Mg4NiO5 [C2/m], spins parallel; PBEsol; largest atomic spin magnetic moment 1.521 Bohr magnetons
Cr2AuSe4 [Fd-3m], spins up-up-down-down; MVS; largest atomic spin magnetic moment 3.042 Bohr magnetons
VTe [No. 63]; LDA; largest atomic spin magnetic moment 1.707 Bohr magnetons
CrSr2SbO6 [No. 12], magnetic moments in a 120° spiral; LDA; largest atomic spin magnetic moment 2.584 Bohr magnetons; total energy with respect to the solution started from parallel spins 30.51 meV per Cr atom [experimental value: CrSr2SbO6 (P-1): ordered moment 2.368 μB (for Cr, 2 K, neutron powder diffraction)]
SrB2MnO6 [No. 148], magnetic moments in a 120° spiral; PBEsol; largest atomic spin magnetic moment 2.702 Bohr magnetons; energy relative to the solution from a ferromagnetic initial guess 7.488 meV per Mn atom
V2MoBaO8 [No. 164]; HSE06; largest atomic spin magnetic moment 1.510 Bohr magnetons
H6NiO3F3 [R3m]; HSE03; largest atomic spin magnetic moment 1.120 Bohr magnetons
ilmenite-type MnGeO3, -1.5% (0001) biaxial strain; r2SCAN+rVV10; largest atomic spin magnetic moment 4.493 Bohr magnetons [experimental value: unstrained MnGeO3 (R-3): ordered moment 4.6 μB (for Mn, 4.2 K, time-of-flight neutron powder diffraction)]